With r2SCAN, we obtain for rhombohedral LaO₂Y (R3̄m) a unit-cell parameter a of 3.853 Å, a c lattice constant of 19.49 Å, a D_calc of 5.163 g/cc, an average nearest-neighbour interatomic distance of 2.247 Å, a shortest Y nearest-neighbour distance of 2.173 Å and a longest center-to-vertex distance in the Y coordination polyhedron of 2.173 Å.

Calculations on tetragonal ordered Zr₀.₅Ti₀.₅C (P4/mmm) with r2SCAN yield a unit-cell parameter a of 3.217 Å, a c lattice constant of 4.529 Å, a D_calc of 5.780 g/cc and an average nearest-neighbour interatomic distance of 2.264 Å.

With HSE06, we obtain for monoclinic Br₂H₂O₂PbSr (Cm) a unit-cell parameter a of 11.62 Å, a length of lattice vector b of 4.090 Å, a c lattice constant of 7.545 Å, a D_calc of 5.082 g/cc, an average nearest-neighbour interatomic distance of 1.799 Å and a conventional unit cell angle β of 117.1 deg.

Calculations on monoclinic O₆SrW₂ (C2/m) ((001) plane strained biaxially by -1%) with HSE06 yield a unit-cell parameter a of 5.023 Å, a length of lattice vector b of 8.715 Å, a c lattice constant of 5.698 Å, a D_calc of 7.360 g/cc, an average nearest-neighbour interatomic distance of 1.958 Å and a shortest O nearest-neighbour distance of 1.868 Å.

Calculations on hexagonal Al₃Ca₃PtSn₂ (P6̄2m) with r2SCAN yield a unit-cell parameter a of 7.277 Å, a c lattice constant of 4.419 Å, a D_calc of 5.192 g/cc and an average nearest-neighbour interatomic distance of 2.857 Å.

Calculations on Zr3C2P (P63/mmc) with r2SCAN yield a unit-cell parameter a of 3.425 Å, a c lattice constant of 17.58 Å, a D_calc of 6.112 g/cc and an average nearest-neighbour interatomic distance of 2.396 Å.

With HSE06, we obtain for 2H-CuO₂Y (P6₃/mmc) a unit-cell parameter a of 3.522 Å, a c lattice constant of 11.41 Å, a D_calc of 4.999 g/cc, an average nearest-neighbour interatomic distance of 1.938 Å and an average distance d_avg from Y to the 6 nearest atoms of 2.278 Å. In the lab, it shows a = 3.522, c = 11.42 Å (powder).

Calculations on triclinic AgAl₇ (P1̄) with r2SCAN yield a unit-cell parameter a of 4.900 Å, a length of lattice vector b of 4.956 Å, a c lattice constant of 5.659 Å, a D_calc of 3.803 g/cc and an average nearest-neighbour interatomic distance of 2.812 Å.

Calculations on trigonal HfS₂Se₄Zr₂ (P3m1) (under 1.5 GPa) with r2SCAN+D3(BJ) yield a unit-cell parameter a of 3.708 Å, a c lattice constant of 17.74 Å, a D_calc of 5.826 g/cc, an average nearest-neighbour interatomic distance of 2.615 Å, a shortest Zr nearest-neighbour distance of 2.552 Å and a longest center-to-vertex distance in the Zr coordination polyhedron of 2.682 Å.

Calculations on Cd4S2SeTe (Amm2) with r2SCAN yield a unit-cell parameter a of 4.329 Å, a length of lattice vector b of 8.654 Å, a c lattice constant of 12.19 Å, a D_calc of 5.240 g/cc and an average nearest-neighbour interatomic distance of 2.605 Å.

Calculations on tetragonal AgY₄Zn (P4/mmm) with r2SCAN yield a unit-cell parameter a of 3.578 Å, a c lattice constant of 12.67 Å, a D_calc of 5.417 g/cc and an average nearest-neighbour interatomic distance of 3.095 Å.

Calculations on monoclinic CdLi₂SSe₂SiTe (Cm) with r2SCAN yield a unit-cell parameter a of 8.220 Å, a length of lattice vector b of 8.172 Å, a c lattice constant of 7.026 Å, a D_calc of 4.004 g/cc, an average nearest-neighbour interatomic distance of 2.351 Å and a conventional unit cell angle β of 124.0 deg.

With r2SCAN, we obtain for ZrRhAs (F-43m) a unit-cell parameter a of 6.072 Å, a D_calc of 7.982 g/cc, an average nearest-neighbour interatomic distance of 2.629 Å and an average distance d_avg from As to the 4 nearest atoms of 2.629 Å.

Calculations on tetragonal GeHfO₄ (I4₁/a) with r2SCAN yield a unit-cell parameter a of 4.854 Å, a c lattice constant of 10.52 Å, a D_calc of 8.443 g/cc and an average nearest-neighbour interatomic distance of 1.831 Å. In the lab, it shows a = 4.862, c = 10.497 Å.

With HSE06, we obtain for tetragonal In₂N₄ScY (I4/mmm) a unit-cell parameter a of 4.682 Å, a c lattice constant of 9.316 Å, a D_calc of 6.821 g/cc, an average nearest-neighbour interatomic distance of 2.297 Å, a shortest In nearest-neighbour distance of 2.329 Å and a longest center-to-vertex distance in the In coordination polyhedron of 2.343 Å.

With r2SCAN, we obtain for InAl3As4 (Amm2) a unit-cell parameter a of 4.087 Å, a length of lattice vector b of 8.180 Å, a c lattice constant of 11.56 Å, a D_calc of 4.255 g/cc and an average nearest-neighbour interatomic distance of 2.476 Å.

With r2SCAN, we obtain for hexagonal MoN₂ (P6₃/mmc) (-1.2% axial strain in the [112̄0] direction) a unit-cell parameter a of 2.915 Å, a c lattice constant of 7.738 Å, a D_calc of 7.289 g/cc, an average nearest-neighbour interatomic distance of 1.614 Å, a shortest N nearest-neighbour distance of 1.380 Å and a longest center-to-vertex distance in the N coordination polyhedron of 1.380 Å.

With r2SCAN, we obtain for orthorhombic Al₂GaSb₃ (Imm2) a unit-cell parameter a of 4.362 Å, a length of lattice vector b of 13.08 Å, a c lattice constant of 6.158 Å, a D_calc of 4.623 g/cc and an average nearest-neighbour interatomic distance of 2.664 Å.

Calculations on AuI (C2/m) with rVV10 yield a unit-cell parameter a of 7.646 Å, a length of lattice vector b of 5.847 Å, a c lattice constant of 6.396 Å, a D_calc of 7.613 g/cc, an average nearest-neighbour interatomic distance of 2.668 Å and a conventional unit cell angle β of 98.80 deg. When AuI (tetragonal, P42/ncm) is measured, the density is 8.25 g/cm³.

With HSE06, we obtain for chalcopyrite AgGaS₂ (-1.2% axial strain in the [110] direction) a unit-cell parameter a of 5.734 Å, a c lattice constant of 10.55 Å, a D_calc of 4.626 g/cc, an average nearest-neighbour interatomic distance of 2.356 Å, a shortest S nearest-neighbour distance of 2.288 Å and a longest center-to-vertex distance in the S coordination polyhedron of 2.566 Å. Experiment gives unstrained AgGaS2 (I-42d) a = 5.757 Å and a density of 4.58 g/cm³.

With r2SCAN+D3(BJ), we obtain for monoclinic I₆SnSr₂ (C2/m) a unit-cell parameter a of 19.46 Å, a length of lattice vector b of 4.678 Å, a c lattice constant of 8.884 Å, a D_calc of 4.379 g/cc, an average nearest-neighbour interatomic distance of 3.233 Å and a conventional unit cell angle β of 98.27 deg.

With r2SCAN, we obtain for orthorhombic ordered Ga₀.₂Al₀.₈N (Immm) (+3% axial strain in the [010] direction) a unit-cell parameter a of 2.858 Å, a length of lattice vector b of 4.197 Å, a c lattice constant of 14.30 Å, a D_calc of 4.797 g/cc, an average nearest-neighbour interatomic distance of 2.011 Å and a shortest Ga nearest-neighbour distance of 2.064 Å.

With r2SCAN, we obtain for TiCoNiAl (Pmmm) a unit-cell parameter a of 2.847 Å, a length of lattice vector b of 4.092 Å, a c lattice constant of 4.221 Å, a D_calc of 6.500 g/cc and an average nearest-neighbour interatomic distance of 2.493 Å.

With r2SCAN, we obtain for chalcopyrite CuInSe2 (I-42d) (at 1 GPa) a unit-cell parameter a of 5.773 Å, a c lattice constant of 11.61 Å, a D_calc of 5.772 g/cc, an average nearest-neighbour interatomic distance of 2.458 Å, a shortest In nearest-neighbour distance of 2.609 Å and a longest center-to-vertex distance in the In coordination polyhedron of 2.609 Å. In the lab, CuInSe2 (chalcopyrite, I-42d) at ambient pressure shows a = 5.8, c = 11.5 Å and a density of 5.77 g/cm³.